DFT results

Compound & Symmetry & System & Theory & Theoretical band gap [eV] & experiment \\
\hline
trigonal Al2MgO6Si & P-3m1, no. 164 & (0001) plane strained biaxially by -3% & r2SCAN & 3.04 & - \\
tetragonal Pt2Si2Y & P4/nmm, no. 129 & - & SCAN & 0.00 & band gap 0 eV (a metal, no gap) \\
GeSi5N8 & Pm & +2.4% uniaxial strain along [001] & HSE06@PBE & 5.43 & - \\
trigonal SeTe7W4 & P3m1, no. 156 & - & HSE06@PBE & 1.04 & - \\